How well do first-principles methods describe Ba3NiNb2O9 (P-3m1)?

Static dielectric constant
- calculated, r2SCAN+U and HSE06: 34.2
- expt.: 31.2 (polycrystal, microwave permittivity)
- expt.: 31 (ceramic, at microwave frequency)

Lattice constant c
- calculated, DFT-r2SCAN: 7.075 Å
- calculated, PBE+U: 7.159 Å
- expt.: 7.065 Å (2 K, neutron powder diffraction)
- expt.: 7.067 Å (1:2 ordered hexagonal perovskite)

Density
- calculated, DFT-r2SCAN: 6.54 g/cm³
- calculated, r2SCAN+U: 6.51 g/cm³
- expt.: 6.554 g/cm³ (1:2 ordered hexagonal perovskite, theoretical density from lattice parameters)

Lattice constant a
- calculated, PBE+U: 5.828 Å
- calculated, DFT-r2SCAN: 5.759 Å
- expt.: 5.755 Å (2 K, neutron powder diffraction)
- expt.: 5.755 Å (1:2 ordered hexagonal perovskite)
- expt.: 5.751 Å (powder)

Net moment
- calculated, LC-ωPBE: 0.133 μB/atom
- calculated, DFT-r2SCAN: 0 μB/atom
- calculated, DFT-PBEsol: 0.133 μB/atom
- calculated, r2SCAN+U: 0 μB/atom
- calculated, BEEF-vdW: 0.133 μB/atom
- calculated, LDA+U: 0.133 μB/atom
- calculated, PBE+U: 0.133 μB/atom
- calculated, DFT-HSE06: 0.133 μB/atom
- expt.: 0.1467 μB (saturation moment per atom, polycrystal, in a saturating field, 1.4 K, high-field DC magnetization)